Simulation summary

formula; symmetry; case; lab value; method; result
titanite-type CaGe2O5; C2/c; -2% uniaxial strain along [010]; unstrained CaGe2O5 (phase not stated): density 4.86 g/cm³; DFT-r2SCAN; "lattice constant a 6.601 Å; lattice constant b 8.611 Å; lattice constant c 6.929 Å; density 4.872 g/cm³; mean distance to the nearest neighbour 1.831 Å; shortest distance from Ge to its first shell of neighbours 1.747 Å"
C; R-3m; -; C (graphite, P63/mmc): density 2.22 g/cm³ (true density); r²SCAN+rVV10; "lattice constant a 2.455 Å; lattice constant c 20.50 Å; density 2.236 g/cm³; mean distance to the nearest neighbour 1.418 Å; shortest distance from C to its first shell of neighbours 1.418 Å; longest distance from C to its first shell of neighbours 1.418 Å"
HfGeSe; P4/nmm; -; a = 3.69, c = 8.2 Å (diffraction), density 9.8 g/cm³ (tetragonal, X-ray density from lattice parameters); DFT-PBEsol; "lattice constant a 3.673 Å; lattice constant c 8.125 Å; density 10.00 g/cm³; mean distance to the nearest neighbour 2.712 Å"
In2GaAlSb3As; P1; -2% biaxial strain in the (001) plane; -; DFT-r2SCAN; "lattice constant a 6.119 Å; lattice constant b 6.121 Å; lattice constant c 7.647 Å; density 5.375 g/cm³; mean distance to the nearest neighbour 2.580 Å; shortest distance from Al to its first shell of neighbours 2.467 Å"
MnS2; R-3m; -; MnS2 (cubic, Pa-3): density 3.463 g/cm³; r²SCAN+rVV10; "lattice constant a 3.349 Å; lattice constant c 18.61 Å; density 3.281 g/cm³; mean distance to the nearest neighbour 2.336 Å; shortest distance from S to its first shell of neighbours 2.336 Å; longest distance from S to its first shell of neighbours 2.336 Å"
CaZr2Ir2; I4/mmm; -; -; DFT-r2SCAN; "lattice constant a 4.510 Å; lattice constant c 11.02 Å; density 8.992 g/cm³; mean distance to the nearest neighbour 2.789 Å; shortest distance from Ca to its first shell of neighbours 3.436 Å; longest distance from Ca to its first shell of neighbours 3.561 Å"
HfSe2; R-3m; at 2 GPa; HfSe2 (P-3m1) at ambient pressure: density 7.46 g/cm³; HSE06+D3; "lattice constant a 3.700 Å; lattice constant c 18.49 Å; density 7.646 g/cm³; mean distance to the nearest neighbour 2.646 Å; shortest distance from Se to its first shell of neighbours 2.646 Å; longest distance from Se to its first shell of neighbours 2.646 Å"
Ge2SiC; P-4m2; at 3 GPa; -; DFT-r2SCAN; "lattice constant a 3.539 Å; lattice constant c 5.110 Å; density 4.810 g/cm³; mean distance to the nearest neighbour 2.131 Å; shortest distance from Si to its first shell of neighbours 2.304 Å; longest distance from Si to its first shell of neighbours 2.304 Å"
Mg2SeTe; I-42d; -1.2% biaxial strain in the (001) plane; -; DFT-r2SCAN; "lattice constant a 6.136 Å; lattice constant c 12.56 Å; density 3.584 g/cm³; mean distance to the nearest neighbour 2.634 Å; shortest distance from Se to its first shell of neighbours 2.585 Å; longest distance from Se to its first shell of neighbours 2.585 Å"
Sn2NiF6; P-3; -; -; rVV10; "lattice constant a 5.852 Å; lattice constant c 4.148 Å; density 5.536 g/cm³; mean distance to the nearest neighbour 2.150 Å"
ZrF4; Fdd2; -; ZrF4 (C2/c): density 4.6 g/cm³ (289 K); DFT-r2SCAN; "lattice constant a 9.674 Å; lattice constant b 10.59 Å; lattice constant c 5.748 Å; density 3.772 g/cm³; mean distance to the nearest neighbour 1.971 Å"
Al3NP2; P3m1; at 10 GPa; -; DFT-HSE06; "lattice constant a 3.496 Å; lattice constant c 8.791 Å; density 2.800 g/cm³; mean distance to the nearest neighbour 2.079 Å; shortest distance from P to its first shell of neighbours 2.226 Å; longest distance from P to its first shell of neighbours 2.283 Å"
Al3PAs2; I-4m2; +2% biaxial strain in the (001) plane; -; DFT-r2SCAN; "lattice constant a 4.046 Å; lattice constant c 16.47 Å; density 3.223 g/cm³; mean distance to the nearest neighbour 2.436 Å; shortest distance from As to its first shell of neighbours 2.463 Å; longest distance from As to its first shell of neighbours 2.464 Å"
AlN; Fm-3m; -; "a = 4.045 Å (rock-salt (B1), X-ray powder diffraction); AlN (phase not stated): density 3.26 g/cm³ (298 K, hexagonal)"; DFT-r2SCAN; "lattice constant a 4.034 Å; density 4.148 g/cm³; mean distance to the nearest neighbour 2.017 Å; shortest distance from N to its first shell of neighbours 2.017 Å; longest distance from N to its first shell of neighbours 2.017 Å"
Zr2BiSb; R3m; -2.25% uniaxial strain along [0001]; -; DFT-r2SCAN; "lattice constant a 4.127 Å; lattice constant c 20.92 Å; density 8.284 g/cm³; mean distance to the nearest neighbour 2.903 Å; shortest distance from Zr to its first shell of neighbours 2.851 Å; longest distance from Zr to its first shell of neighbours 3.058 Å"
1T-TiTe2; -; -; a = 3.79, c = 6.45 Å (CdI2 type), density 6.24 g/cm³; r²SCAN+D3(BJ); "lattice constant a 3.781 Å; lattice constant c 6.538 Å; density 6.218 g/cm³; mean distance to the nearest neighbour 2.760 Å; shortest distance from Te to its first shell of neighbours 2.760 Å; longest distance from Te to its first shell of neighbours 2.760 Å"
B3As2Sb; Imm2; +3% uniaxial strain along [010]; -; DFT-PBEsol; "lattice constant a 3.481 Å; lattice constant b 10.77 Å; lattice constant c 4.891 Å; density 5.508 g/cm³; mean distance to the nearest neighbour 2.119 Å; shortest distance from B to its first shell of neighbours 2.099 Å"
HfZr4Se10; P-3m1; +2% uniaxial strain along [11-20]; -; r²SCAN+rVV10; "lattice constant a 3.790 Å; lattice constant c 30.81 Å; density 5.710 g/cm³; mean distance to the nearest neighbour 2.682 Å; shortest distance from Se to its first shell of neighbours 2.670 Å; longest distance from Se to its first shell of neighbours 2.702 Å"
MnCu4In; F-43m; -; -; DFT-PBEsol; "lattice constant a 6.853 Å; density 8.751 g/cm³; mean distance to the nearest neighbour 2.557 Å"
RuCo4Al5; P4/mmm; -; -; DFT-r2SCAN; "lattice constant a 2.863 Å; lattice constant c 14.28 Å; density 6.692 g/cm³; mean distance to the nearest neighbour 2.467 Å"
C54 TiGe2; Fddd; -; a = 8.611, b = 5.031, c = 8.789 Å (powder XRD, on the paper's own axes), density 6.69 g/cm³ (TiSi2 type, X-ray); DFT-r2SCAN; "lattice constant a 5.045 Å; lattice constant b 8.626 Å; lattice constant c 8.732 Å; density 6.752 g/cm³; mean distance to the nearest neighbour 2.617 Å; shortest distance from Ge to its first shell of neighbours 2.617 Å"
Ti4C2SSe; P-6m2; -; -; DFT-r2SCAN; "lattice constant a 3.233 Å; lattice constant c 11.43 Å; density 5.240 g/cm³; mean distance to the nearest neighbour 2.265 Å"
α-B; R-3m; +1.5% uniaxial strain along [11-20]; "unstrained B (rhombohedral, R-3m): density 2.3 g/cm³ (293 K); unstrained B (α-rhombohedral, R-3m): a = 4.908, c = 12.567 Å (hexagonal cell)"; DFT-r2SCAN; "lattice constant a 4.903 Å; lattice constant c 12.51 Å; density 2.460 g/cm³; mean distance to the nearest neighbour 1.721 Å; shortest distance from B to its first shell of neighbours 1.668 Å; longest distance from B to its first shell of neighbours 2.075 Å"
WCr2; Fmmm; -; -; DFT-r2SCAN; "lattice constant a 4.186 Å; lattice constant b 4.191 Å; lattice constant c 8.860 Å; density 12.30 g/cm³; mean distance to the nearest neighbour 2.536 Å; mean distance from Cr to its 14 nearest neighbours 2.729 Å"